Formula; Symmetry; Case; Functional; Remark; Result; expt.
tetragonal TiPt₅P; P4/mmm; +0.75% shear strain between [110] and [001]; DFT-LDA; -; "density of states within about 0.2 eV of the Fermi level 0.620 states/eV per atom; energy relative to the unstrained cell 0.182 meV/atom; shear stress 0.519 GPa"; -
orthorhombic CdHg₂ZnTeS₃; Amm2; +6.75% shear strain between [010] and [001]; B1WC; -; theoretical smallest direct gap 0.819 eV; -
rhombohedral CdIn₂GeO₆; R3̄; on the lattice of CdIn2SnO6; HSE06 hybrid DFT; -; theoretical band gap 1.93 eV; -
tetragonal PdNi₄; I4/m; -; EAM (force field); -; volume 11.8 Å³ per atom; -
orthorhombic HgZn₅S₆; C222; -; optPBE-vdW; -; volume 21.5 Å³ per atom; -
CsF2; I4/mmm; -; r2SCAN meta-GGA; -; "density of states within about 0.2 eV of the Fermi level 0.595 states/eV per atom; mean Fermi velocity 3.924 10⁵ m/s"; -
hexagonal PtZnAg₂; P6̄m2; on the lattice of PtAuAg2; DFT (PBEsol); -; resistivity at 300 K 6.5 μΩ cm; -
orthorhombic Pb₂CdS₃; Immm; +1.5% biaxial strain in the (001) plane; HSE06 hybrid DFT; -; volume 24.9 Å³ per atom; -
trigonal WSiGe; P3₂12; -; DFT (PBEsol); -; bulk modulus 211 GPa; -
triclinic HfSnS₂Se₂; P1̄; -; HSE06+D3(BJ); doubtful; theoretical band gap 0.21 eV; -
monoclinic CuCdAlS₃; Cm; +1% biaxial strain in the (001) plane; DFT (PBEsol); -; theoretical band gap 0.70 eV; -
orthorhombic Ga₃AlBP₅; Imm2; on the lattice of Ga3AlBAs5; HSE06 hybrid DFT; -; theoretical smallest direct gap 1.644 eV; -
tetragonal Mg₃Au₂Zn; P4/mmm; -; r2SCAN meta-GGA; -; volume 17.5 Å³ per atom; -
Zn4SbPN6; Cm; -; DFT (PBEsol); -; energy of formation -0.19 eV per atom; -
trigonal In₅AlAs₆; P3m1; -; r2SCAN meta-GGA; -; energy of formation -0.41 eV per atom; -
trigonal LaTiTaO₆; P3̄1c; +1% biaxial strain in the (0001) plane; r2SCAN meta-GGA; -; "lowest optical phonon at the zone centre (negative if imaginary) -25.29 cm⁻¹; mean electronic relative permittivity 4.564; long-wavelength refractive index (mean over directions) 2.136; birefringence (extraordinary less ordinary index) -0.229"; -
chalcopyrite-type zinc tin antimonide; -; -; r2SCAN meta-GGA; -; "lowest optical phonon at the zone centre (negative if imaginary) 49.16 cm⁻¹; mean lattice thermal conductivity at 300 K 12.68 W/(m K); lattice thermal conductivity across the c axis at 300 K 12.64 W/(m K); lattice thermal conductivity along the c axis at 300 K 12.76 W/(m K); mean lattice thermal conductivity at 300 K with a single isotope of each element 13.00 W/(m K)"; thermal conductivity = 4.1 W/(m K) (polycrystal, 85% dense, 295 K, less the electrons' part, laser flash)
rhombohedral Ba₄CaSe₅; R3̄m; on the lattice of Ba4CaTe5; r²SCANh; -; theoretical band gap 3.08 eV; -
hexagonal Mg₂CaBN₃; P6₃/mmc; -1.5% biaxial strain in the (0001) plane; r2SCAN meta-GGA; without LO-TO splitting; top optical phonon 1799 cm⁻¹; -
tetragonal Ta₃NbW₂Mo₂; I4mm; -; MACE-MPA-0 (machine-learned potential); -; "shear modulus (Hill average) 84.42 GPa; Young's modulus (Hill average) 230.1 GPa; highest zone-centre vibration of the computed cell 225.9 cm⁻¹; energy of mixing from Ta2WMo and Nb2WMo in the P4/mmm structure 1.327 meV/atom; Poisson's ratio (Hill average) 0.363; longitudinal speed of sound in a polycrystal 5.183 km/s"; -
orthorhombic CsRbSe₂; Pmc2₁; -; PET-OMAD-S+D3(BJ) (machine-learned potential); -; "shear modulus (Hill average) 13.28 GPa; Young's modulus (Hill average) 33.03 GPa; Poisson's ratio (Hill average) 0.243; longitudinal speed of sound in a polycrystal 2.814 km/s; transverse speed of sound in a polycrystal 1.640 km/s; elastic Debye temperature 171.3 K"; -
tetragonal NbAg₄; I4/m; -2% biaxial strain in the (001) plane; HSE06 hybrid DFT; -; volume 17.2 Å³ per atom; -
Ca2Ag; I4/mcm; -; vdW-DF3-opt1; -; energy of formation -0.27 eV per atom; -
tetragonal CsRbLi₂Se₂; P4mm; on the lattice of CsKLi2Se2; M06-SX; -; theoretical band gap 3.38 eV; -